Simulation summary

Al4N3F3 (C2), +1% biaxial strain in the (001) plane | DFT (PBEsol) | mean electron effective mass: 0.33 electron masses
AuCuSn2 (R-3), +2% biaxial strain parallel to (0001) | DFT-LDA | density of states within about 0.4 eV of the Fermi level: 0.336 states/eV per atom | energy relative to the unstrained cell: 7.412 meV/atom | mean in-plane stress, positive in tension: 3.066 GPa
macedonite (PbTiO3), -1.2% biaxial strain parallel to (001) | DFT (PBEsol) | lattice constant a: 3.828 Å | lattice constant c: 4.373 Å | density: 7.851 g/cm³ | mean distance to the nearest neighbour: 1.986 Å | shortest distance from Pb to its first shell of neighbours: 2.487 Å | longest distance from Pb to its first shell of neighbours: 2.773 Å [experiment: unstrained PbTiO3 (tetragonal perovskite, P4mm): a = 3.902, c = 4.143 Å; unstrained PbTiO3 (tetragonal, P4mm): density 7.999 g/cm³ (single crystal)]
CdZnS2 (R3m), -1.5% biaxial strain in the (10-10) plane, other dimensions held | HSE06@PBE | theoretical band gap: 2.45 eV
2H-WSe2, +1% [1-100] uniaxial strain | PBE+D3(BJ) | hole mass (harmonic mean over directions): 0.811 m_e | energy relative to the unstrained cell: 1.127 meV/atom | uniaxial stress, positive in tension: 1.868 GPa [experiment: WSe2 (monolayer, P63/mmc): hole mass 0.45 m_e (monolayer, temperature dependence of Shubnikov-de Haas oscillation amplitude)]
MnHf3O4F6 (Fm-3m) | PBE+U | theoretical gap between filled and empty bands at the mesh's k-points, which can be wider than the band gap (0 if under 0.1 eV): 3.54 eV
rutile SnO2 (P42/mnm) | DFT (PBE) | volume: 12.6 Å³ per atom [experiment: volume 11.92 Å³/atom (diffraction)]
Mg3ZnS2Se2 (P3m1) | MACE-MPA-0 (machine-learned potential) | volume: 24.4 Å³ per atom
AlBN2 (P3m1), -1.6% biaxial strain parallel to (0001) | HSE06@PBE | theoretical smallest direct gap: 6.626 eV
LiMg2Pt (Fm-3m) | PET-OMAD-S (machine-learned potential) | lowest optical phonon at the zone centre (negative if imaginary): 157.7 cm⁻¹
CrMo3N2 (C2/m) | DFT-LDA | density of states within about 0.4 eV of the Fermi level: 0.662 states/eV per atom
V5CN4 (R-3m) | GFN1-xTB (tight binding) | volume: 8.4 Å³ per atom